## NiSi₂ (I4/mcm)
DFT (PBEsol) results
mass density: 5.221 g/cc
mean nearest-neighbor separation: 2.404 Å
lattice parameter a: 5.498 Å
c: 4.834 Å
mean distance d_avg of the 10 nearest atoms from the Ni site: 2.407 Å
lab value: NiSi2 (C1, Fm-3m): density = 4.859 g/cm³ (X-ray)

## AuCrS₂ (P3̄m1)
DFT (PBE) results
mass density: 7.498 g/cc
mean nearest-neighbor separation: 2.520 Å
lattice parameter a: 3.610 Å
c: 6.144 Å
mean distance d_avg of the 6 nearest atoms from the S site: 2.598 Å

## rock salt HfN (Fm3̄m), -2% uniaxial strain along [001]
DFT (PBE) results
mass density: 13.89 g/cc
mean nearest-neighbor separation: 2.222 Å
distance from hafnium to the closest atom in its first coordination shell: 2.222 Å
maximum first-shell bond length around hafnium: 2.275 Å
average transverse strain: 0.358 %
lab value: unstrained HfN (fcc, Fm-3m): density = 13.84 g/cm³ (theoretical density)

## ordered Ge₀.₅Si₀.₅O₂ (P2)
DFT (PBEsol) results
mass density: 3.448 g/cc
mean nearest-neighbor separation: 1.673 Å
lattice parameter a: 5.558 Å
lattice constant b: 4.952 Å
c: 8.646 Å
conventional unit-cell parameter β: 90.04 deg

## Cs₂CuF₆ (Fm3̄m), -1.5% biaxial strain in the (001) plane
DFT (PBEsol) results
mass density: 4.276 g/cc
mean nearest-neighbor separation: 2.119 Å

## ZrSe2 (P-3m1)
PBE+D3(BJ) results
mass density: 5.673 g/cc
mean nearest-neighbor separation: 2.686 Å
lattice parameter a: 3.737 Å
c: 6.031 Å
mean distance d_avg of the 6 nearest atoms from the Zr site: 2.686 Å
lab value: density = 5.48 g/cm³ (hexagonal), a = 3.771, c = 6.128 Å (1T trigonal, powder X-ray diffraction refinement)

## Zr₇Co₆ (R3̄m)
DFT (PBEsol) results
mass density: 8.102 g/cc
mean nearest-neighbor separation: 2.626 Å
lattice parameter a: 5.182 Å
c: 26.23 Å
mean first-shell distance at the Zr site: 2.934 Å

## BaSrZrSnO₆ (F4̄3m), -2% biaxial strain in the (001) plane
DFT (LDA) results
mass density: 6.691 g/cc
mean nearest-neighbor separation: 2.171 Å
distance from tin to the closest atom in its first coordination shell: 1.987 Å
maximum first-shell bond length around tin: 2.058 Å
relative change in the (001) interplanar spacing: 1.220 %

## Sr2InTaO6 (P4/mmm)
DFT (r2SCAN) results
mass density: 6.821 g/cc
mean nearest-neighbor separation: 2.150 Å
lattice parameter a: 4.079 Å
c: 8.298 Å
mean distance d_avg of the 6 nearest atoms from the Ta site: 2.004 Å

## NaBaCeAsO6 (F-43m), -4.5% biaxial strain in the (001) plane
DFT (PBEsol) results
mass density: 6.204 g/cc
mean nearest-neighbor separation: 2.033 Å
distance from barium to the closest atom in its first coordination shell: 2.752 Å
maximum first-shell bond length around barium: 2.859 Å
relative change in the (001) interplanar spacing: 2.955 %

## δ-TaN
DFT (PBEsol) results
mass density: 15.48 g/cc
mean nearest-neighbor separation: 2.187 Å
lattice parameter a: 4.373 Å
shortest interatomic distance involving Ta: 2.187 Å
lab value: density = 15.6 g/cm³ (δ, fcc), a = 4.336 Å (δ, NaCl type, 298 K)

## L10 PdMn (P4/mmm)
DFT (PBE) results
remark: not the ground state
mass density: 8.822 g/cc
mean nearest-neighbor separation: 2.711 Å
lattice parameter a: 2.995 Å
c: 3.385 Å
mean distance d_avg of the 8 nearest atoms from the Pd site: 2.711 Å
lab value: a = 2.877, c = 3.585 Å (diffraction)

## Sc₂Fe₃Ga (P6₃/mmc)
DFT (PBE) results
mass density: 6.150 g/cc
mean nearest-neighbor separation: 2.584 Å
lattice parameter a: 5.012 Å
c: 8.121 Å
mean distance d_avg of the 16 nearest atoms from the Sc site: 2.958 Å

## Sr₂GeVO₆ (P3̄m1)
DFT (PBEsol) results
mass density: 5.229 g/cc
mean nearest-neighbor separation: 2.075 Å
lattice parameter a: 5.471 Å
c: 4.837 Å
mean distance d_avg of the 6 nearest atoms from the V site: 1.933 Å

## ScAlO₃ (P4/mbm)
DFT (r2SCAN) results
mass density: 4.257 g/cc
mean nearest-neighbor separation: 1.913 Å
lattice parameter a: 5.096 Å
c: 3.603 Å
shortest interatomic distance involving Al: 1.802 Å
lab value: ScAlO3 (perovskite, Pnma): density = 4.28 g/cm³

## SrHfSi₃O₉ (P6̄c2)
DFT (r2SCAN) results
mass density: 4.316 g/cc
mean nearest-neighbor separation: 1.724 Å
lattice parameter a: 6.617 Å
c: 10.03 Å
mean distance d_avg of the 6 nearest atoms from the Sr site: 2.646 Å

## NiSc (Pm3̄m), +3% biaxial strain in the (001) plane
DFT (r2SCAN) results
mass density: 5.357 g/cc
mean nearest-neighbor separation: 2.755 Å
distance from scandium to the closest atom in its first coordination shell: 2.755 Å
maximum first-shell bond length around scandium: 2.755 Å
relative change in the (001) interplanar spacing: -3.175 %

## InGaPSb (P3m1)
DFT (PBE) results
mass density: 4.963 g/cc
mean nearest-neighbor separation: 2.553 Å
lattice parameter a: 4.284 Å
c: 14.20 Å
mean distance d_avg of the 4 nearest atoms from the P site: 2.538 Å

## HfCo₃Si₄ (Pm)
DFT (LDA) results
mass density: 8.111 g/cc
mean nearest-neighbor separation: 2.328 Å
lattice parameter a: 5.356 Å
lattice constant b: 3.700 Å
c: 9.798 Å
conventional unit-cell parameter β: 99.53 deg

## Re₂SSe₂Te (P3m1)
PBE+D3(BJ) results
mass density: 9.767 g/cc
mean nearest-neighbor separation: 2.509 Å
lattice parameter a: 3.244 Å
c: 12.87 Å
mean distance d_avg of the 6 nearest atoms from the Re site: 2.547 Å

## BeHg₂Mg₂Te₅ (R3m)
DFT (PBE) results
mass density: 5.498 g/cc
mean nearest-neighbor separation: 2.730 Å
lattice parameter a: 4.529 Å
c: 55.95 Å
mean distance d_avg of the 4 nearest atoms from the Mg site: 2.798 Å

## cubic MoC (Fm3̄m)
DFT (PBE) results
mass density: 8.601 g/cc
mean nearest-neighbor separation: 2.184 Å
lattice parameter a: 4.369 Å
mean distance d_avg of the 6 nearest atoms from the Mo site: 2.184 Å
lab value: density = 9.15 g/cm³ (fcc), a = 4.28 Å (α, cubic)

## La₄ZnAs₄O (P4̄3m), -1.5% biaxial strain in the (001) plane
DFT (PBEsol) results
mass density: 6.479 g/cc
mean nearest-neighbor separation: 2.409 Å
distance from lanthanum to the closest atom in its first coordination shell: 2.376 Å
maximum first-shell bond length around lanthanum: 2.376 Å
relative change in the (001) interplanar spacing: 1.194 %

## ordered GeS₁.₅Se₀.₅ (P3m1)
PBE+D3(BJ) results
mass density: 4.438 g/cc
mean nearest-neighbor separation: 2.446 Å
lattice parameter a: 3.455 Å
c: 11.59 Å
mean distance d_avg of the 6 nearest atoms from the Ge site: 2.455 Å